Formula, Space group, Method, Remark, Result, measured
hexagonal Ti3C2S, "P63/mmc, no. 194", the RPA on formation and cohesion (on r2SCAN's orbitals), from hcp Ti, formation energy in the random phase approximation -1.22 eV/atom, -
Pt8In, I4/mmm, the RPA on formation and cohesion (on r2SCAN's orbitals), from fcc In, formation energy in the random phase approximation -0.22 eV/atom, -
TiTaC2, P4/mmm, the RPA on formation and cohesion (on r2SCAN's orbitals), from hcp Ti, formation energy in the random phase approximation -0.89 eV/atom, -
β-silicon nitride, -, the RPA on formation and cohesion (on r2SCAN's orbitals), -, formation energy in the random phase approximation -1.198 eV/atom; RPA atomization energy per atom 5.84 eV/atom, "formation enthalpy = -828 kJ/mol (powder, 298.15 K, fluorine combustion calorimetry); Si3N4 (α, P31c): cohesive energy = 3993.2 kJ/mol"
Rb2LiSbCl6, Fm-3m, the RPA on formation and cohesion (on r2SCAN's orbitals), -, formation energy in the random phase approximation -1.71 eV/atom, -
orthorhombic tin(II) telluride, "Pnma, no. 62", the RPA on formation and cohesion (on r2SCAN's orbitals), from white Sn, formation energy in the random phase approximation -0.312 eV/atom, SnTe (Fm-3m): formation enthalpy = -60.7 kJ/mol (298 K)
orthorhombic Ga3Fe2Mn, "Cmmm, no. 65", the RPA on formation and cohesion (on r2SCAN's orbitals), from α-Mn, formation energy in the random phase approximation -0.189 eV/atom, -
orthorhombic dicobalt silicide, -, the RPA on formation and cohesion (on r2SCAN's orbitals), from ferromagnetic hcp Co, formation energy in the random phase approximation -0.287 eV/atom, formation enthalpy = -115 kJ/mol (298 K)
tetragonal In4AsS3, "I4/mmm, no. 139", the RPA on formation and cohesion (on r2SCAN's orbitals), from grey As, formation energy in the random phase approximation -0.47 eV/atom, -
monoclinic ScY5N6, "C2/m, no. 12", the RPA on formation and cohesion (on r2SCAN's orbitals), -, formation energy in the random phase approximation -1.92 eV/atom; RPA atomization energy per atom 6.42 eV/atom, -
orthorhombic NiCoSi, "Pnma, no. 62", the RPA on formation and cohesion (on r2SCAN's orbitals), from ferromagnetic hcp Co, formation energy in the random phase approximation -0.323 eV/atom, -
trigonal Ca2BaP2, "P-3m1, no. 164", the RPA on formation and cohesion (on r2SCAN's orbitals), -, formation energy in the random phase approximation -1.30 eV/atom; RPA atomization energy per atom 3.62 eV/atom, -
Na2CuAs, Cmcm, the RPA on formation and cohesion (on r2SCAN's orbitals), -, formation energy in the random phase approximation -0.49 eV/atom; RPA atomization energy per atom 2.51 eV/atom, -
tetragonal Ga2Co3, "P4/mmm, no. 123", the RPA on formation and cohesion (on r2SCAN's orbitals), from ferromagnetic hcp Co, formation energy in the random phase approximation -0.17 eV/atom, -
TiV2, I4/mmm, the RPA on formation and cohesion (on r2SCAN's orbitals), from hcp Ti, formation energy in the random phase approximation 0.19 eV/atom, -
CrVO4-type vanadium(III) phosphate, "Cmcm, no. 63", the RPA on formation and cohesion (on r2SCAN's orbitals), from bcc V and O2 molecules, formation energy in the random phase approximation -2.461 eV/atom, -